DFT results

Compound, Space group, Functional, Static dielectric constant, experimental value
rutile germania, P42/mnm, B3LYP, 14.0, "static permittivity = 14.5 (single crystal, in the basal plane, infrared reflectance)"
Nb3LaO6, P63/mcm, HSE, 13.6, -